With DFT-r2SCAN, we obtain for orthorhombic Ca3Pd2Sn7 [Cmmm] a mean atomic volume of 25.6 Å3/atom.
With r²SCAN+rVV10, we obtain for monoclinic C4H5N3O2 [P2_1/c] a mean atomic volume of 9.5 Å3/atom. As measured, it has a volume of 10.30 Å³/atom (294 K, diffraction).
Calculations on tetragonal F8GdLi2Tm [I-4] with DFT-r2SCAN yield a mean atomic volume of 11.9 Å3/atom.
With DFT-r2SCAN, we obtain for orthorhombic GaIn5Rh6 [Cmmm] a mean atomic volume of 16.0 Å3/atom.
With r²SCAN+rVV10, we obtain for C30H22N6 [P-1] a mean atomic volume of 10.0 Å3/atom.
With r²SCAN+rVV10, we obtain for Tl2ReOCl5 [I4mm] a mean atomic volume of 24.6 Å3/atom.
With DFT-r2SCAN, we obtain for monoclinic Ag2F2GeO2 [C2/m] a mean atomic volume of 12.2 Å3/atom.
Calculations on C6H17NO2P2 [P-1] with r²SCAN+rVV10 yield a mean atomic volume of 8.3 Å3/atom.
With DFT-r2SCAN, we obtain for orthorhombic CoS2Ti [Pnma] a mean atomic volume of 15.3 Å3/atom.
With r²SCAN+U+rVV10, we obtain for rhombohedral F2MnTe [R-3m] a mean atomic volume of 20.5 Å3/atom.
With r²SCAN+rVV10, we obtain for gamma-selenium(IV) oxide [Pmc2_1] a mean atomic volume of 13.9 Å3/atom. As measured, SeO2 (P42/mbc) has a volume of 14.75 Å³/atom (286 K, diffraction).
Calculations on orthorhombic NpO8PbY2 [Cmmm] with DFT-r2SCAN yield a mean atomic volume of 14.5 Å3/atom.
Calculations on orthorhombic GeV5 [Cmmm] with DFT-r2SCAN yield a mean atomic volume of 13.4 Å3/atom.
With DFT-r2SCAN, we obtain for trigonal CeCsF6Rb [P-31c] a mean atomic volume of 24.7 Å3/atom.
With r²SCAN+rVV10, we obtain for monoclinic AgCl6K2La [P2_1/c] a mean atomic volume of 28.5 Å3/atom.
With DFT-r2SCAN, we obtain for cubic AlCuMgPd [F-43m] a mean atomic volume of 14.4 Å3/atom.